At the DFT-PBEsol level, Na₂CoAlO₄ [C2/m] shows a lattice constant a of 10.65 Å, a lattice constant b of 2.881 Å and a lattice constant c of 4.968 Å. At the DFT-PBEsol level, GaAl4P5 [R3m] shows a lattice constant a of 3.865 Å, a lattice constant c of 47.31 Å, a density of 2.707 g/cm³, a mean distance to the nearest neighbour of 2.365 Å and a shortest distance between two atoms of 2.359 Å. According to PBE+D3(BJ), Mo2Se3Te [Pmc21] has a lattice constant a of 3.333 Å, a lattice constant b of 5.759 Å, a lattice constant c of 13.07 Å, a density of 7.369 g/cm³, a mean distance to the nearest neighbour of 2.558 Å and a mean spacing of the layers of 6.533 Å. According to DFT-PBEsol, NbWAl₆ [P4/mmm] has a lattice constant a of 3.815 Å and a lattice constant c of 8.390 Å. According to DFT-PBEsol, TiCoSi [Pnma] has a lattice constant a of 6.059 Å, a lattice constant b of 3.680 Å, a lattice constant c of 6.828 Å, a density of 5.884 g/cm³, a mean distance to the nearest neighbour of 2.373 Å and a shortest distance between two atoms of 2.265 Å. As measured, it has a = 6.1 Å (powder, Guinier X-ray diffraction, on the paper's own axes). At the DFT-PBE level, 2H-AuAlO₂ [P6₃/mmc] shows a lattice constant a of 2.932 Å, a lattice constant c of 12.32 Å, a density of 9.263 g/cm³, a mean distance to the nearest neighbour of 1.989 Å and a shortest distance between two atoms of 1.941 Å. At the rVV10 level, As substituting for Te (As_Te) (site 3 of 4) in WTi₃Te₈ [P6̄m2] (1 in 32) shows a lattice constant a of 3.756 Å, a lattice constant c of 27.74 Å, a mean distance from the doped site to its 3 nearest neighbours of 2.585 Å and a change in volume per atom of 1.017 %. At the DFT (r2SCAN) level, Al substituting for Sn (Al_Sn) in ordered Ge₁.₅Sn₁.₅N₄ [R3̄m] (1 in 6) shows a lattice constant a of 6.040 Å, a lattice constant c of 14.89 Å, a mean distance from the doped site to its 6 nearest neighbours of 2.042 Å and a change in volume per atom of -2.701 %. At the DFT-PBE level, CuAlGe₂P₄ [I4̄] shows a lattice constant a of 5.454 Å and a lattice constant c of 10.80 Å. At the DFT (r2SCAN) level, Ti2NbN3 [I4/mmm] shows a lattice constant a of 3.047 Å and a lattice constant c of 12.88 Å. At the DFT-PBEsol level, Ba substituting for Y (site 1 of 2) in YScInN3 [P3m1] (1 in 6) shows a lattice constant a of 3.346 Å, a lattice constant c of 16.04 Å, a mean distance from the doped site to its 6 nearest neighbours of 2.564 Å and a change in volume per atom of 2.495 %. At the DFT-PBEsol level, B substituting for Si (B_Si) in GeSiCSn [R3m] (1 in 7) shows a lattice constant a of 3.677 Å, a lattice constant c of 18.33 Å, a mean distance from the doped site to its nearest neighbour of 1.610 Å and a change in volume per atom of -3.009 %. At the r²SCAN+D3(BJ) level, Sn₂GeSe₆ [P3̄1m] shows a lattice constant a of 6.497 Å and a lattice constant c of 6.216 Å. At the DFT-PBE level, Al6As5Sb [P3m1] shows a lattice constant a of 4.111 Å and a lattice constant c of 20.17 Å. According to DFT-PBEsol, Si substituting for As (Si_As) (site 1 of 3) in ordered MoP₀.₅As₁.₅ [Cm] (11.1% Si) has a lattice constant a of 8.907 Å, a lattice constant b of 3.232 Å, a lattice constant c of 7.596 Å, a mean distance from the doped site to its 8 nearest neighbours of 2.716 Å and a change in volume per atom of -0.807 %. At the DFT-PBEsol level, O substituting for N (site 4 of 6) in InAlN2 [Cm] (1 in 18) shows a lattice constant a of 12.21 Å, a lattice constant b of 3.306 Å, a lattice constant c of 7.941 Å, a mean distance from the doped site to its 4 nearest neighbours of 2.075 Å and a change in volume per atom of 0.632 %. At the DFT-PBEsol level, half-Heusler TiNiSi shows a lattice constant a of 5.521 Å, a density of 5.316 g/cm³, a mean distance to the nearest neighbour of 2.390 Å and a shortest distance between two atoms of 2.390 Å. At the DFT-PBE level, ordered Sn₀.₃₇₅Si₀.₁₂₅Ge₀.₅ [P4̄3m] shows a lattice constant a of 6.056 Å. At the DFT-PBEsol level, Hf substituting for Ti (Hf_Ti) in ordered BaZr₀.₅Ti₀.₅O₃ [Fm3̄m] (1 in 4) shows a lattice constant a of 8.195 Å, a mean distance from the doped site to its 6 nearest neighbours of 2.052 Å and a change in volume per atom of 1.971 %. According to DFT (r2SCAN), PtNiAl2 [I4/mmm] has a lattice constant a of 4.142 Å, a lattice constant c of 12.33 Å, a density of 9.661 g/cm³, a mean distance to the nearest neighbour of 2.524 Å and a shortest distance between two atoms of 2.512 Å. At the DFT-PBE level, ZnAl₂ [P3̄m1] (under -3% of biaxial strain in the (0001) plane ({111} on the underlying cubic axes)) shows a lattice constant a of 2.741 Å and a lattice constant c of 7.172 Å. At the DFT-PBE level, Ga substituting for Sn (Ga_Sn) (next to 1 C) in Sn₂CGe [Cm] (1 in 18) shows a lattice constant a of 13.05 Å, a lattice constant b of 3.894 Å, a lattice constant c of 11.47 Å, a mean distance from the doped site to its nearest neighbour of 2.039 Å and a change in volume per atom of -1.628 %. At the DFT (LDA) level, Ag substituting for Ir (Ag_Ir) in Ti₃IrSi₄ [Pm] (1 in 4) shows a lattice constant a of 4.882 Å, a lattice constant b of 3.710 Å, a lattice constant c of 6.183 Å, a mean distance from the doped site to its 7 nearest neighbours of 2.621 Å and a change in volume per atom of 1.389 %. At the DFT-PBEsol level, Si substituting for P (Si_P) (site 6 of 6) in In₂Ga₃AlP₆ [Cm] (8.33% Si) shows a lattice constant a of 20.57 Å, a lattice constant b of 3.919 Å, a lattice constant c of 6.542 Å, a mean distance from the doped site to its 4 nearest neighbours of 2.416 Å and a change in volume per atom of 0.655 %.